Calculated properties

compound & space group & system & method & remark & result & lab value \\
\hline
PdAuSn & #107 & - & DFT (r2SCAN) & - & theoretical electronic band gap 0.00 eV & - \\
As$_3$PS$_6$ & #4 & - & HSE06+D3(BJ) & doubtful: it includes the strain energy of another functional's geometry & formation energy referenced to the P21/c phases of As$_2$S$_3$ and P$_2$S$_3$ -0.102 meV atom⁻¹ & - \\
GaAl$_2$PAs$_2$ & #156 & - & DFT (r2SCAN) & without LO-TO splitting & top zone-centre optical mode 428 1/cm & - \\
rock-salt ZrC & Fm-3m & - & MS0 & - & DOS near E$_F$ (about ±0.4 eV) 0.139 states/eV per atom & - \\
NbZr2S3Te3 & Cm & - & rVV10 & without LO-TO splitting & top zone-centre optical mode 307 1/cm & - \\
BaCaZnSn & #216 & - & DFT (PBEsol) & - & softest optical mode frequency at q = 0 (negative if unstable) 68.24 1/cm & - \\
ScGe$_2$TaO$_8$ & #82 & - & DFT (r2SCAN) & - & softest optical mode frequency at q = 0 (negative if unstable) 147.3 1/cm & - \\
Mg$_3$CdO$_4$ & #65 & - & DFT (PBEsol) & without LO-TO splitting & top zone-centre optical mode 565 1/cm & - \\
KAgO & #129 & - & RPA@r2SCAN & - & ΔE$_f$ -0.61 eV/atom & - \\
Ga$_2$AlP$_3$ & #119 & (001) plane strained biaxially by +2% & DFT (r2SCAN) & - & theoretical electronic band gap 1.66 eV & - \\
SrLaAgCu & #216 & - & DFT (PBEsol) & without LO-TO splitting & top zone-centre optical mode 126 1/cm & - \\
quicklime & #194 & - & DFT (LDA) & - & atomic volume 13.0 Å3/atom & CaO (Fm-3m): volume = 13.95 Å³/atom (298 K, diffraction) \\
PdMg$_5$ & #189 & - & DFT (LDA) & - & DOS near E$_F$ (about ±0.2 eV) 0.365 states/eV per atom & - \\
L11 PtCu & R-3m & - & hybrid DFT (HSE06) & - & DOS near E$_F$ (about ±0.2 eV) 0.289 states/eV per atom; average v$_F$ 10.73 10⁵ m/s & - \\
ZnSb2 & Immm & on the lattice of MgSb2 & HSEsol+SOC & - & theoretical electronic band gap 0.00 eV & - \\
Lu$_4$CS$_3$ & #139 & - & PET-OMAD-S (machine-learned potential) & - & bulk elastic modulus 100 GPa & - \\
P$_2$S & #11 & - & BEEF-vdW & - & effective mass of electrons 0.34 m₀ & - \\
Pb$_6$S$_5$Se & #164 & - & hybrid DFT (HSE06) & - & ΔE$_f$ -0.57 eV/atom & - \\
Al3B2As5 & R3m & - & vdW-DF2 & doubtful: it includes the strain energy of another functional's geometry & ΔE$_f$ -0.18 eV/atom & - \\
Pb$_4$Se$_3$Te & #166 & - & DFT (r2SCAN) & - & cell length a 4.432 Å; cell parameter along the c axis 43.39 Å; D$_{calc}$ 8.056 g cm⁻³; average nearest-neighbor distance 3.115 Å & - \\
Ta$_3$NbRe$_2$ & #123 & - & SevenNet-0 (machine-learned potential) & without LO-TO splitting & top zone-centre optical mode 145 1/cm & - \\
Ta2V3 & Fmmm & at 12 GPa & HSE12s & without LO-TO splitting & top zone-centre optical mode 302 1/cm & - \\
Ba$_2$AlBiO$_6$ & #225 & - & QSGW & - & theoretical electronic band gap 2.41 eV & - \\
zirconium dialuminide & #191 & -4.5% axial strain along [1-100] at fixed cross-section & DFT (PBEsol) & - & DOS near E$_F$ (about ±0.2 eV) 0.362 states/eV per atom; average v$_F$ 6.567 10⁵ m/s; energy difference ΔE with respect to the unstrained lattice 27.22 meV atom⁻¹; uniaxial normal stress (compression negative) -11.93 GPa & - \\
La$_2$YO$_3$ & #164 & (0001) plane strained biaxially by -2.4% & DFT (PBEsol) & without LO-TO splitting & top zone-centre optical mode 390 1/cm & - \\
Ag$_4$SnSb & #12 & - & DFT (PBEsol) & - & atomic volume 19.9 Å3/atom & - \\
AgHg2InSe2S2 & Cm & - & PBEsol+D3(BJ) & doubtful: it includes the strain energy of another functional's geometry & ΔE$_f$ -0.23 eV/atom & - \\
Ti$_3$Pt$_2$PdCu$_2$Al & #38 & - & r2SCAN+rVV10+SOC & - & DOS near E$_F$ (about ±0.2 eV) 0.854 states/eV per atom & - \\
Ti$_2$CN$_4$ & #164 & - & MACE-MPA-0 (machine-learned potential) & without LO-TO splitting & top zone-centre optical mode 2098 1/cm & - \\
V$_2$Pd & #227 & - & PET-OMat-S (machine-learned potential) & - & Θ$_D$ (elastic) 402.8 K & - \\
Mg$_2$PtAg & #47 & - & DFT (r2SCAN) & without LO-TO splitting & top zone-centre optical mode 305 1/cm & - \\
ZrGeC$_2$ & #156 & - & hybrid DFT (HSE06) & - & theoretical direct band gap 1.966 eV; harmonic mean of the directional hole effective masses 1.061 m₀ & - \\